Calculations on a W_Nb center in NbB3 (space group C2/c) (25% W) with rev-vdW-DF2 yield an electronic density of states near the Fermi level (within about 0.4 eV) of 0.262 states/eV per atom.
Calculations on a Sb_As center (site 2 of 2) in La8As5P (space group I-4) (10% Sb) with DFT-HSE06 yield an electronic density of states near the Fermi level (within about 0.4 eV) of 0.689 states/eV per atom.
Calculations on a neutral C_i center in Ca2RhPt3 (space group R-3m) (24-atom cell) with DFT-r2SCAN yield a greatest distance moved by any host atom of 0.419 Å.
With DFT-HSE06, we obtain for In6GaBi2(100) surface (space group C2/m) (9.2 Å film) a calculated band gap of 0.00 eV.
With DFT-PBEsol, we obtain for Sn3AsTe2 (space group C2/m) (remark: doubtful: it relaxed to a cell whose proportions differ from the given one's by over 8%) a cell volume per atom of 28.2 Å³ per atom.
With SevenNet-l3i5+D3(BJ) (machine-learned potential), we obtain for a Te_Ta center in gadolinium tantalate (space group P2/c) (1 in 4) a substitutional energy of 7.05 eV.
With DFT-HSE06, we obtain for an Al_Ga center (site 1 of 3) in Sr2Ir3AuGa4 (space group C222) (1 in 12) an electronic density of states near the Fermi level (within about 0.4 eV) of 0.379 states/eV per atom.
Calculations on a neutral v_Al center (next to 12 Al) in NiAl7 (space group Fm-3m) (64-atom cell, Al-rich) with DFT-r2SCAN yield an E_f of 0.62 eV.
Calculations on a Br_S center in germanium disulfide (space group P42/nmc) (1 in 16) with r2SCAN+D3(BJ) yield a unit-cell edge length a of 3.513 Å, an average distance from the dopant site to its 2 nearest neighbors of 2.567 Å and a ΔV/V (per-atom volumes) of 3.248 %.
With rVV10, we obtain for a Ge_S center in 2H-niobium disulfide (6.25% Ge) an electronic density of states near the Fermi level (within about 0.4 eV) of 0.573 states/eV per atom.
With vdW-DF2, we obtain for a neutral v_I center in matlockite-type BaFI (space group P4/nmm) (24-atom cell) (remark: doubtful) a total spin magnetic moment of the cell of 0.054 Bohr magnetons and a maximum atom-resolved spin moment of 0.006 Bohr magnetons.
With DFT-r2SCAN, we obtain for α′-Ag3In (space group Pm-3m) a unit-cell edge length a of 4.191 Å, a ρ of 9.891 g/cm^3, a nearest-neighbor distance averaged over all atoms of 2.963 Å and a shortest nearest-neighbor distance of 2.963 Å. Experimentally, it has a = 4.144 Å (diffraction).
Calculations on CsPdCl3(010) surface (space group Ibam) (13.6 Å film) with DFT-HSE06 yield a conduction band minimum below the vacuum level of 3.50 eV.
Calculations on a S_Br center (site 1 of 3) in Rb2CuBr3 (space group Pnma) (1 in 24) with DFT-PBEsol yield a substitutional energy of 2.05 eV.
Calculations on RhCu4Al5(101) surface (space group P4/m) (10.9 Å film) with DFT-r2SCAN yield a work function of 4.43 eV.
Calculations on a neutral H_i center in K2Mo3As3 (space group P-6m2) (32-atom cell, from the pure elements) with GAM (remark: doubtful: it includes the strain energy of another functional's geometry) yield an E_f of -0.56 eV.
With DFT (LDA), we obtain for VMo2(001) surface (space group I4/mmm) (13.8 Å film) a calculated band gap of 0.00 eV.
With PET-OMat-S (machine-learned potential), we obtain for Mn2FeGe(110) surface (space group F-43m) (6.0 Å film) a surface formation energy of 1.93 J/m².
Calculations on Mg3Ag2Ga9(010) surface (space group C2/m) (9.6 Å film) with DFT-PBEsol yield a surface formation energy of 0.97 J/m².
Calculations on NiAs-type nickel polonide(10-10) surface (10.8 Å film) with DFT-HSE06 (remark: doubtful: it includes the strain energy of another functional's geometry) yield a surface formation energy of 0.47 J/m².
With DFT (LDA), we obtain for Ti2Ni2Ag (space group P4/mbm) an electronic density of states near the Fermi level (within about 0.4 eV) of 0.901 states/eV per atom.
Calculations on Sr4O2TeSe (space group Amm2) with DFT-PBEsol yield a hole effective mass m_h* harmonically averaged over directions of 0.424 mₑ and a largest normal-mode wavenumber at the simulation cell's Brillouin-zone center of 390.9 cm^-1.
Calculations on a neutral H_i center in Ge7Si7C2 (space group Cm) (32-atom cell, from the pure elements) with DFT-r2SCAN yield an E_f of 0.20 eV.
Calculations on the (010) surface of Au3In2Sb (space group Cmcm) (7.4 Å film) with DFT-PBEsol yield a surface formation energy of 0.72 J/m².